DFT results

AuAsO3 [C2/m], neutral O-site vacancy (VO) (2-fold site), cell size N_atoms = 30 / r2SCAN / average outward breathing displacement of the defect's nearest neighbours: -0.006 Å / largest atomic shift in the host crystal: 0.208 Å
Ba2CaNbO6 [C2/m], (010) surface, 5.9 Å film / EV93 / density of states within about 0.2 eV of the Fermi energy: 0.936 states/eV per atom
In3Se4 [R-3m] / rVV10 / ΔEf: -0.48 eV atom⁻¹
LaFeO3 [Imma], neutral Fe vacancy, 40-atom cell / PBEsol / density of states within about 0.4 eV of the Fermi energy: 0.400 states/eV per atom / spin polarization ratio near the Fermi energy: -74.54 % / total spin magnetic moment of the cell: 21.95 μB / highest spin magnetic moment among all atomic sites: 3.319 μB
CrPd14Te [P4/mmm], neutral Pd-site vacancy (VPd) (site 2 of 5), cell size N_atoms = 32 / PBEsol / density of states within about 0.4 eV of the Fermi energy: 1.253 states/eV per atom / spin polarization ratio near the Fermi energy: 18.19 % / highest spin magnetic moment among all atomic sites: 3.046 μB
SmOBr [P4/nmm] / r2SCAN / ΔEf: -2.95 eV atom⁻¹ [expt.: formation enthalpy -941.3 kJ/mol (with estimated heat capacities, at 298 K, by Knudsen effusion)]
Fe3Pd5(110) slab [P4/mmm], 9.6 Å slab / PBEsol / average nearest-neighbour interatomic distance: 2.555 Å / height difference between the highest and lowest nuclei in the film: 7.718 Å / minimum atomic pair distance r_min: 2.489 Å
Nb5Au [Cmmm], (100) surface, 9.2 Å film / r2SCAN / surface formation energy: 2.21 J/m²
Cs2IrCl4Br2(100) slab [I4/mmm], 11.1 Å slab / r2SCAN / density of states within about 0.2 eV of the Fermi energy: 0.529 states/eV per atom / spin polarization ratio near the Fermi energy: -89.13 % / highest spin magnetic moment among all atomic sites: 0.636 μB
La2VPt3Si4 [P-4m2], neutral Pt self-interstitial (Pt(i)), cell size N_atoms = 30 / r2SCAN (remark: doubtful) / largest atomic shift in the host crystal: 1.950 Å
CdAl4AsP3S [Pm] / HSE06 / calculated band gap: 2.24 eV
Sn3Ge5Si4 [Pm] / PET-OMat-S (machine-learned potential) / isotropic shear modulus μ (Hill approximation): 35.98 GPa / Young's modulus E in the Hill approximation: 88.97 GPa / isotropic Poisson ratio (VRH): 0.236 / empirically estimated Vickers hardness: 5.433 GPa